Within r2SCAN+rVV10, Cs₂RuO₄ (C2/m) is found to have a theoretical band gap of 1.38 eV.
Within PBE, V₃Re₅ (Cmmm) is found to have a magnetic moment of 0.00 μB per atom.
Cs₂LaIO₆ (Fm3̄m) was studied in r2SCAN+rVV10, where its theoretical least direct gap equals 2.92 eV.
K3LiSb4O12 (R3) was studied in r²SCAN, where its volume equals 15.3 Å³ per atom.
Within r²SCAN, Ni6Ge2As (P-62m) is found to have a volume of 12.0 Å³ per atom.
Within r2SCAN+rVV10, TlAl₂AsO₆ (C2/m) is found to have a formation energy of -2.27 eV per atom.
Within r²SCAN, CaEuO₂ (P4/mmm) is found to have a density of 6.17 g/cm³, an energy above competing phases of 49 meV/atom, a cohesive energy of 5.56 eV/atom and a states at Fermi level of 0.23 per eV per atom.
La₆MgInC₂ (P4/mmm) was studied in r2SCAN+rVV10, where its volume equals 29.1 Å³ per atom.
Within PBE, Ta₂Nb₃Si₂B (Ima2) is found to have a volume of 15.2 Å³ per atom.
TlBO₃ (R3̄c) was studied in r²SCAN, where its formation energy equals -1.70 eV per atom.
NaSr₂RhO₆ (P2₁) was studied in r²SCAN, where its largest atomic moment equals 1.18 μB, its magnetisation equals 0.00 T and its lead of parallel spins over the best other order equals -23.4 meV per magnetic atom.
LiCo₂O₄ (C2/c) (element: Li) was studied in r2SCAN+U, where its mean binding energy of the Li equals 5.06 eV per atom, its mean voltage for removing all the Li equals 5.06 V, its swelling with the Li, against the emptied crystal equals 3.1 %, its energy above rivals with all the Li removed equals 227 meV per atom and its mean voltage of taking out all its Li equals 5.06 V.
CdGeN₂ (Pmc2₁) was studied in HSEsol, where its theoretical band gap equals 1.63 eV.
Within r2SCAN+U, LiMnO₂ (P4̄2₁m) is found to have a volume of 9.3 Å³ per atom. Experimentally, LiMnO2 (Pmmn) has a volume of 9.23 Å³/atom (diffraction).
RuIF₅ (P1̄) was studied in r2SCAN+rVV10, where its volume equals 17.0 Å³ per atom.
Tl₂HfSe₃ (P2₁/m) was studied in r²SCAN, where its volume equals 28.7 Å³ per atom. When Tl2HfSe3 (P21/m) is measured, the volume is 27.78 Å³/atom (296 K, diffraction).
LiBa2GaS4 (P21/m) was studied in r2SCAN+rVV10, where its magnetic moment equals 0.00 μB per atom.
HfGe2O6 (P-31m) was studied in r²SCAN, where its volume equals 10.3 Å³ per atom.
Within PBE, Cd₄CrTe₅ (I4̄) is found to have a magnetic moment of 0.40 μB per atom.
CaCo₂P₂ (I4/mmm) was studied in r²SCAN, where its density equals 5.20 g/cm³, its energy above competing phases equals -42 meV/atom, its cohesive energy equals 4.52 eV/atom and its states at Fermi level equals 0.44 per eV per atom.
KLiSi2O5 (P21) was studied in r²SCAN, where its density equals 2.54 g/cm³, its energy above competing phases equals 25 meV/atom and its cohesive energy equals 5.66 eV/atom.
Within r²SCAN, Li2MgGeO4 (Imma) is found to have a shear modulus of 92.7 GPa and a Young's modulus of 226 GPa.
Within r2SCAN+rVV10, CaLa3C (R-3m) is found to have a largest atomic moment of 0.09 μB, a magnetisation of 0.03 T, a size of the spin polarisation at Fermi level of 1 % and a lead of parallel spins over the best other order of 24 meV per magnetic atom.
Ga₃PSe₃ (Cmc2₁) was studied in r²SCAN, where its density equals 4.81 g/cm³ and its cohesive energy equals 3.41 eV/atom.